DFT results

| crystal | symmetry | system | experiment | theory | remark | result |
|---|---|---|---|---|---|---|
| O9Pb2SrTi3 | Pm | Sn on the Ti site (SnTi) (site 2 of 3), 1 out of 6 | - | DFT-r2SCAN | - | calculated max. energy gap near EF 2.585 eV; calculated energy separation between the highest filled and lowest empty states 2.585 eV |
| SrSn2Te3 | Pmc21 | Bi substituting for Sn (6-fold site), 1 in 8 | - | M06-SX | doubtful: a hybrid seldom loses a moment, so this one has probably kept a false state from its start | calculated max. energy gap near EF 0.717 eV; calculated energy separation between the highest filled and lowest empty states 0.000 eV; M_tot per cell 0.000 Bohr magnetons; maximum local spin moment 0.000 Bohr magnetons |
| Ga4N3P | I-42m | - | - | DFT-HSE06 | - | calculated max. energy gap near EF 1.768 eV; calculated energy separation between the highest filled and lowest empty states 1.768 eV |
| AtNaO6Ra2 | Fm-3m | neutral Cu in an interstitial position (Cu_i), 30 atoms per supercell | - | DFT-HSE06 | - | calculated max. energy gap near EF 2.634 eV; calculated energy separation between the highest filled and lowest empty states 0.000 eV |
| Ga5In3N8 | Cm | neutral H in an interstitial position (H_i), 32 atoms per supercell | - | DFT-HSE06 | - | calculated max. energy gap near EF 1.674 eV; calculated energy separation between the highest filled and lowest empty states 0.000 eV |
| theta-Al2O3 | - | - | band gap 7.4 eV (θ) | B1WC | - | calculated max. energy gap near EF 6.290 eV; calculated energy separation between the highest filled and lowest empty states 6.290 eV |
| Mg3Se4Te4Zn5 | Pm | Sb on the Te site (SbTe) (site 3 of 4), 1 out of 8 | - | DFT-HSE06 | - | calculated max. energy gap near EF 1.520 eV; calculated energy separation between the highest filled and lowest empty states 0.000 eV |
| Sn3O4 | P21/c | Fe substituting for Sn (3-fold site), 1 in 12 | Sn3O4 (P21/c): band gap 2.46 eV (powder, nanostructure, UV-vis diffuse reflectance) | rVV10 | - | calculated max. energy gap near EF 0.855 eV; calculated energy separation between the highest filled and lowest empty states 0.855 eV |
| Cu2HgSnTe4 | I-42m | - | - | DFT-HSE06 | - | calculated max. energy gap near EF 0.331 eV; calculated energy separation between the highest filled and lowest empty states 0.331 eV |
| BiLaO2Te | I4mm | - | - | DFT-HSE06 | - | calculated max. energy gap near EF 1.385 eV; calculated energy separation between the highest filled and lowest empty states 1.385 eV |
| CsS2Sc | R3m | Sb on the S site (SbS) (site 2 of 2), 1 out of 14 | - | DFT-HSE06 | - | calculated max. energy gap near EF 1.110 eV; calculated energy separation between the highest filled and lowest empty states 0.517 eV; M_tot per cell 1 Bohr magnetons; maximum local spin moment 0.442 Bohr magnetons |
| wurtzite GaN | P63mc | As substituting for Ga, 1 in 18 | undoped GaN (wurtzite, P63mc): band gap 3.4 eV (optical) | DFT-HSE06 | - | calculated max. energy gap near EF 2.026 eV; calculated energy separation between the highest filled and lowest empty states 2.026 eV |
| InGa2Al2P5 | I-4m2 | Se substituting for P (next to 2 Ga and 2 In), 20% Se | - | SCAN+rVV10 | - | calculated max. energy gap near EF 1.417 eV; calculated energy separation between the highest filled and lowest empty states 0.000 eV |
| alpha-O5V2 | - | - | band gap 2.3 eV | DFT-HSE06 | - | calculated max. energy gap near EF 3.419 eV; calculated energy separation between the highest filled and lowest empty states 3.419 eV |
| triclinic CaGe2O5 | - | - | - | r2SCAN+SOC | - | calculated max. energy gap near EF 3.471 eV; calculated energy separation between the highest filled and lowest empty states 3.471 eV |
| K7NbAs4 | Pmn21 | Ca substituting for K (3-fold site), 1 in 14 | undoped K7NbAs4 (Pmn21): band gap 1.8 eV | DFT-HSE06 | - | calculated max. energy gap near EF 0.778 eV; calculated energy separation between the highest filled and lowest empty states 0.703 eV; M_tot per cell 1 Bohr magnetons; maximum local spin moment 0.200 Bohr magnetons |